Compound & Space group & Case & Theory & Remark & Result & observed \\
\hline
Cd$_2$PtLu & #123 & - & PET-OMat-S (machine-learned potential) & - & V/N 20.9 Å^3/atom & - \\
Ba2VRuO6 & P4/mmm & +3.6% shear strain between [100] and [001] & DFT-r2SCAN & - & average DOS within approximately ±0.2 eV of the Fermi level 0.242 states/eV per atom; maximum site-projected spin moment 1.069 μ_B & - \\
CSi$_3$ & #166 & - & DFT (LDA) & doubtful: differences from other cells or methods may come from unequal k-meshes, smearings or other settings & lowest ω$_{opt}$(Γ) (< 0 if imaginary) -70.58 cm-1 & - \\
Ni$_2$Co$_2$Fe$_3$ & #8 & - & EAM (force field) & - & V/N 11.4 Å^3/atom & - \\
LiAlS$_2$ (lithium aluminum disulfide) & #166 & - & PET-OMat-S (machine-learned potential) & - & lowest ω$_{opt}$(Γ) (< 0 if imaginary) 180.6 cm-1 & - \\
WTiO$_5$ & #31 & - & CHGNet 0.3.0 (machine-learned potential) & - & lowest ω$_{opt}$(Γ) (< 0 if imaginary) 19.34 cm-1 & - \\
LaScO3 & P3m1 & - & GW (G₀W₀@PBE) & - & calculated E$_{gap}$ 5.27 eV & LaScO3 (Pnma): band gap = 6.0 eV (onset of optical conductivity) \\
bct Sn & I4/mmm & - & DFT-PBEsol & - & average DOS within approximately ±0.2 eV of the Fermi level 0.555 states/eV per atom; average v$_F$ 15.14 10⁵ m/s & - \\
L10 NiCu & - & - & MEAM (force field) & without LO-TO splitting & highest Γ-point phonon frequency 276 cm-1 & - \\
CuTe (copper(II) telluride) & - & freestanding sheet, +1% equibiaxial in-plane strain & DFT-PBEsol & - & average DOS within approximately ±0.2 eV of the Fermi level 0.330 states/eV per atom & - \\
Sn$_2$Ni$_2$CuAg$_3$ & #6 & biaxially strained by +2% in the (001) plane & DFT-PBEsol & - & longest Ni bond length in the first coordination shell 3.078 Å; ε$_⊥$ (normal to the (001) plane) -2.594 % & - \\
Al$_7$Mo$_6$ & #166 & +0.8% axial strain in the [11-20] direction & SevenNet-0 (machine-learned potential) & - & strain-induced change in total energy -1.006 meV per atom; uniaxial stress (tension positive) 0.171 GPa & - \\